Calculated properties

Calculations on Hf2VS3Se3 [R3] with r²SCAN+rVV10 yield a density of 6.125 g/cm³, a mean distance to the nearest neighbour of 2.489 Å, a lattice constant a of 6.212 Å, a lattice constant c of 18.03 Å and a mean distance from the V site to its 6 nearest neighbours of 2.492 Å. With mBEEF, we obtain for TaMo2 [Cmmm] a density of states within about 0.2 eV of the Fermi level of 0.488 states/eV per atom. Calculations on HgZn7S6Te2 [P3m1] (+3% biaxial strain in the (0001) plane) with EV93 yield a calculated smallest direct gap of 0.715 eV. Calculations on MgCd2HgTe4 [P-42m] (at 4 GPa) with HSE06 hybrid DFT yield a change in volume of -8.098 %. Calculations on FrNa2TaO4 [I-42m] with DFT (PBEsol) yield a static permittivity of 7.1. Calculations on Na2ZnSnSe2S2 [C2] with r2SCAN meta-GGA (remark: doubtful) yield a hole mass (harmonic mean over directions) of 1.556 m_e. With PET-MAD-S 1.6 (machine-learned potential), we obtain for ScTa5 [Cmmm] a volume of 18.7 Å³ per atom. With EAM (force field), we obtain for Ta5Pt [C2/m] (-0.75% biaxial strain in the (100) plane) (remark: without LO-TO splitting) a top optical phonon of 165 cm⁻¹. Calculations on Sc3AlO6 [P-3m1] with GW (G₀W₀@HSE06) yield a calculated band gap of 5.64 eV. With DFT (PBEsol), we obtain for Pb4SeTe3 [Cmmm] a calculated smallest direct gap of 0.310 eV. With r2SCAN meta-GGA, we obtain for Nb3Mo2Ru [P4/mmm] an energy of formation of -0.22 eV per atom. Calculations on LaIrGa3 [I4mm] with DFT (PBEsol) (remark: without LO-TO splitting) yield a top optical phonon of 235 cm⁻¹. With HSE06 hybrid DFT, we obtain for GaAl3N4 [R-3m] (-3% biaxial strain in the (0001) plane) a calculated band gap of 4.71 eV. In experiments on Al0.75Ga0.25N (alloy, wurtzite, P63mc), the band gap is 5.25 eV (film, 300 K, deep-UV photoluminescence). With HSE06 hybrid DFT, we obtain for W2CoPt [Pmm2] a calculated band gap of 0.00 eV. With DFT (PBEsol), we obtain for Sr2K2NiO2Se2 [I4/mmm] (remark: without LO-TO splitting) a top optical phonon of 359 cm⁻¹. With r²SCAN+D3(BJ)-ATM, we obtain for Sr2Zn2Sb2O [P63/mmc] a calculated smallest direct gap of 1.383 eV. With HSE06 hybrid DFT, we obtain for Fe3GaZn2 [P6/mmm] (on the lattice of Fe3GaSn2) a calculated band gap of 0.00 eV. With r2SCAN meta-GGA, we obtain for Ca4Bi6O13 [Amm2] (at 10 GPa) (remark: without LO-TO splitting) a top optical phonon of 722 cm⁻¹. Calculations on Zn5SnSi [P4/mmm] (on the lattice of Pd5SnSi) with WC yield a density of states within about 0.2 eV of the Fermi level of 0.324 states/eV per atom. With HSEsol, we obtain for Ti2Au3 [C2/m] a density of states within about 0.2 eV of the Fermi level of 0.586 states/eV per atom, a spin polarisation near the Fermi level of 14.44 % and a largest spin moment on one atom of 1.108 μB. With PET-OMAD-S (machine-learned potential), we obtain for Mg3HgS4 [P-43m] (-2.25% uniaxial strain along [001], other dimensions held) an energy relative to the unstrained cell of 2.558 meV/atom and a uniaxial stress, positive in tension of -1.589 GPa. With DFT (PBEsol), we obtain for VB4 [Immm] a density of states within about 0.2 eV of the Fermi level of 0.310 states/eV per atom, a shear modulus (Hill average) of 245.0 GPa, a Young's modulus (Hill average) of 563.4 GPa, a Poisson's ratio (Hill average) of 0.150, a longitudinal speed of sound in a polycrystal of 12.11 km/s and a transverse speed of sound in a polycrystal of 7.774 km/s. With PET-OMat-S (machine-learned potential), we obtain for Pt5AlSn [P4/mmm] an elastic constant C44 of 78.41 GPa, a Poisson's ratio (Hill average) of 0.332, a longitudinal speed of sound in a polycrystal of 4.053 km/s, a transverse speed of sound in a polycrystal of 2.031 km/s and an elastic Debye temperature of 263.1 K. Calculations on SbAsN6 [R3] (+0.5% uniaxial strain along [11-20]) with r2SCAN meta-GGA (remark: without LO-TO splitting) yield a top optical phonon of 892 cm⁻¹. Calculations on TiAg [Pmma] (+1.2% biaxial strain in the (010) plane) with DFT (PBEsol) yield a net moment of 0.08 μB per atom. With DFT (PBEsol), we obtain for Pd5SiP [P4/mmm] a volume of 14.3 Å³ per atom. With DFT (PBEsol), we obtain for BeHgS2 [P-4m2] an elastic Debye temperature of 284.1 K. With vdW-DF2, we obtain for Sn3Ge6Si [R3m] a density of states within about 0.2 eV of the Fermi level of 0.129 states/eV per atom. Calculations on SnBr2I2 [C2/c] with r²SCAN+D3(BJ) yield a hole mass (harmonic mean over directions) of 2.073 m_e. With PET-MAD-S 1.6 (machine-learned potential), we obtain for LaPdSi [P63/mmc] a bulk modulus of 82 GPa. With r2SCAN meta-GGA, we obtain for AlAg [Pmmn] a resistivity at 300 K of 6.4 μΩ cm. With PET-OMAD-S (machine-learned potential), we obtain for Mg2Hg5S7 [R3m] (+1.5% shear strain between [0001] and [1-100]) an energy relative to the unstrained cell of 0.220 meV/atom and a shear stress of 0.195 GPa.